Calculated properties

Compound  Space group  System  lab value  Theory  Remark  Result
MgZn2O3  Cm  Cm order with 50% unlike pairs  -  LDA  -  formation energy -2.11 eV per atom
cubic ScPb<sub>2</sub>SbO<sub>6</sub>  Fm-3m, cubic  -  -  GGA-PBEsol  without LO-TO splitting  highest zone-center phonon 800 cm⁻¹
B3 BeS  -  ε_[001] = -0.75%, uniaxial  unstrained BeS (cubic, F-43m): density = 2.36 g/cm³ (298 K)  r²SCAN  -  density 2.366 g/cm³; mean distance to the nearest neighbour 2.108 Å; shortest distance from Be to its first shell of neighbours 2.108 Å; longest distance from Be to its first shell of neighbours 2.108 Å; mean transverse strain 0.215 %
NbTaGe2  P4/mmm  -  -  PET-MAD-S 1.6 (machine-learned potential)  -  shear modulus (Hill average) 52.85 GPa; Young's modulus (Hill average) 141.7 GPa; elastic constant C11 222.3 GPa; elastic constant C12 187.9 GPa; elastic constant C13 32.65 GPa; elastic constant C33 381.5 GPa
CdMnSe2  Cm  +2.25% uniaxial strain along [001], other dimensions held  -  r²SCAN  doubtful  hole mass (harmonic mean over directions) 0.445 m_e
hexagonal WPI  P-6m2, hexagonal  P = 1 GPa  -  LDA  -  density of states within about 0.2 eV of the Fermi level 0.527 states/eV per atom
orthorhombic AgCu<sub>3</sub>Ni<sub>2</sub>Sn<sub>2</sub>  Amm2, orthorhombic  P = 16 GPa  -  GGA-PBEsol  -  density of states within about 0.2 eV of the Fermi level 0.404 states/eV per atom
orthorhombic SnS  Imm2, orthorhombic  (010) biaxial strain, ε = +1.2%  unstrained SnS (Pnma): volume = 24.19 Å³/atom (diffraction)  rev-vdW-DF2  -  volume 25.2 Å³ per atom
hexagonal LaRh<sub>3</sub>Ga<sub>2</sub>  P6/mmm, hexagonal  (0001) biaxial strain, ε = +2%  -  GGA-PBEsol  doubtful  energy relative to the unstrained cell 7.810 meV/atom
Ga4TeSe2S  Cm  -  -  GGA-PBE  -  mean distance from the Ga site to its first shell of neighbours 3.301 Å
rhombohedral PbSc<sub>2</sub>ZrO<sub>6</sub>  R32, rhombohedral  -  -  GGA-PBEsol  -  electron effective mass 0.74 electron masses
hexagonal B<sub>2</sub>NSb  P-6m2, hexagonal  -  -  LDA  without LO-TO splitting  highest zone-center phonon 1087 cm⁻¹
Fe7Co  Im-3m  -  -  LAK  -  calculated band gap 0.00 eV
CdHgTe2  P-4m2  +2% biaxial strain in the (100) plane, other dimensions held  -  RPBE  -  calculated band gap 0.00 eV
orthorhombic ordered AlP<sub>0.8</sub>As<sub>0.2</sub>  Imm2, orthorhombic  ε_[100] = -3%, uniaxial  -  PET-MAD-S 1.6 (machine-learned potential)  -  volume 20.6 Å³ per atom
tetragonal AgCu  P4/mmm, tetragonal  ε_[001] = -1.5%, uniaxial  -  GGA-PBEsol  -  volume 14.0 Å³ per atom
trigonal PbCdSe<sub>2</sub>  P3m1, trigonal  -  -  PET-OMat-S (machine-learned potential)  without LO-TO splitting  highest zone-center phonon 164 cm⁻¹
trigonal LuYO<sub>3</sub>  P3m1, trigonal  -  -  GGA-PBEsol  -  hole mass (harmonic mean over directions) 0.853 m_e; shear modulus (Hill average) 49.47 GPa; Young's modulus (Hill average) 134.2 GPa; elastic constant C11 261.4 GPa; elastic constant C12 151.2 GPa
L11 PtCu  R-3m, rhombohedral  -  -  SCAN  -  density of states within about 0.2 eV of the Fermi level 0.393 states/eV per atom; mean Fermi velocity 7.873 10⁵ m/s
Sc2Ge2Te5  P-3m1  -  -  LDA  -  formation energy -0.71 eV per atom
BiSbSe2Te  R3m  -  -  optB88-vdW  -  formation energy -0.29 eV per atom
cubic Sc<sub>2</sub>CdS<sub>4</sub>  Fd-3m, cubic  -  -  GGA-PBE  -  volume 22.7 Å³ per atom
Sn5C3Ge2  Imm2  -  -  LDA  doubtful  density of states within about 0.2 eV of the Fermi level 0.062 states/eV per atom
orthorhombic Ta<sub>2</sub>O<sub>5</sub>  Pmm2, orthorhombic  +0.75% shear deformation between [001] and [100]  -  PET-OMat-S (machine-learned potential)  -  energy relative to the unstrained cell 0.149 meV/atom; shear stress 0.521 GPa